First-principles data

When the Bi_Cu defect in delafossite CuInO2 (1 of 7 replaced) is calculated with DFT-r2SCAN, the net spin magnetisation per cell is 1.926 Bohr magnetons and the maximum local spin moment is 0.462 Bohr magnetons. We ran DFT-r2SCAN on the (110) surface of CuAuSn in F-43m (10.7 Å film) and found that its average nearest-neighbour interatomic distance is 2.621 Å, its distance between the top and bottom atomic planes of the slab is 8.783 Å and its smallest interatomic separation is 2.583 Å. When the neutral Al_Y defect in LaYZnAl in F-43m (32-atom simulation cell, with respect to the elemental phases) is calculated with PET-MAD-S 1.6 (machine-learned potential), the energy of formation is 0.83 eV. When a (11-20)-oriented surface of Au2AgCuIn in R3m (4.5 Å thick layer) is calculated with DFT-r2SCAN, the average nearest-neighbour interatomic distance is 2.674 Å, the distance between the top and bottom atomic planes of the slab is 3.876 Å and the smallest interatomic separation is 2.353 Å. We ran HSE03 on the Cu_Al defect in B20 PtAl (1 of 16 replaced) and found that its DOS within ~0.4 eV of E_F is 0.277 states/eV per atom. We ran DFT (LDA) on a (100)-oriented surface of Ir7Rh3 in C2/m (13.5 Å thick layer) and found that its DOS within ~0.2 eV of E_F is 1.240 states/eV per atom. When orthorhombic LuFeO3 is calculated with PET-OMat-S (machine-learned potential), the volume is 11.2 Å^3/atom. When it is measured, the volume is 10.94 Å³/atom (diffraction). We ran DFT-HSE06 on NiAs-type TiS (remark: doubtful: it includes the strain energy of another functional's geometry) and found that its ΔE_f is -1.54 eV per atom. Experiment gives it a formation enthalpy of -271.96 kJ/mol (NiAs type, 298 K). When a (110)-oriented surface of WPd2Ag in P4/mmm (5.9 Å thick layer) is calculated with HSE12s (remark: doubtful: it includes the strain energy of another functional's geometry), the surface energy per unit area is 1.74 J/m². We ran DFT-r2SCAN on the Cd_Ag defect in Ag2ZnSnS4 in I-42m (1 of 8 replaced) and found that its ΔE_sub is -0.22 eV. We ran DFT-PBEsol on a (11-20)-oriented surface of LaZnSi in P6_3/mmc (4.2 Å thick layer) and found that its DOS within ~0.2 eV of E_F is 1.013 states/eV per atom. We ran DFT-PBEsol on Sr4Au2O in I4/mmm and found that its ΔE_f is -1.18 eV per atom. When the (101) surface of Pb2SSe in I41/amd (10.7 Å film) is calculated with DFT-r2SCAN, the surface energy per unit area is 0.27 J/m². When LiAg3Cl4 in I-42m is calculated with PBEsol+U, the m_h* (harmonic average over directions) is 1.284 mₑ. When Na substituting for Ca in SrCaPb in Pnma (12.5% Na) is calculated with DFT-HSE06, the computed largest energy gap near the Fermi level is 0.395 eV and the computed E_gap (HOMO-LUMO) is 0.000 eV. We ran DFT-r2SCAN on the neutral V_Br defect (site 3 of 4) in a sheet of Nb3Br8 (calculated in a cell of 33 atoms) and found that its DOS within ~0.4 eV of E_F is 0.265 states/eV per atom. When a (110)-oriented surface of Pt5Au in P4/mmm (5.9 Å thick layer) is calculated with r²SCAN+SOC, the electron work function is 5.57 eV. When the neutral Sc_Hf defect in Sc3HfSn2C2 in P3m1 (32-atom simulation cell, with respect to the elemental phases) is calculated with DFT-HSE06 (remark: doubtful: it includes the strain energy of another functional's geometry), the energy of formation is 0.09 eV. When Ti6NO in P-31c is calculated with DFT-PBEsol (remark: without LO-TO splitting), the highest-frequency Γ mode without LO–TO splitting is 571 cm⁻¹. We ran DFT-r2SCAN on the neutral V_Se defect (next to 3 In and 1 Mg) in MgIn5Se8 in I-4m2 (calculated in a cell of 28 atoms) and found that its avg. 1NN radial relaxation around the defect (+ outward, − inward) is -0.110 Å and its maximum change in position of a host atom is 0.599 Å. We ran HSEsol on the (11-20) surface of SnGe3S2Se2 in R3m (9.8 Å film) and found that its ionization energy is 4.82 eV. We ran DFT-PBEsol on the (010) surface of La2ZnIrO6 in P21/c (8.6 Å film) (remark: doubtful: two programs disagree under PBEsol) and found that its DOS within ~0.2 eV of E_F is 0.411 states/eV per atom and its spin polarization P close to the Fermi level is -69.19 %. When a neutral As-on-Fe antisite in FeZrAs2 in P4/nmm (32-atom cell) is calculated with vdW-DF-cx, the DOS within ~0.4 eV of E_F is 0.670 states/eV per atom. We ran DFT-PBEsol on the (110) surface of MgFeRhPt in F-43m (6.4 Å film) and found that its computed E_g is 0.00 eV.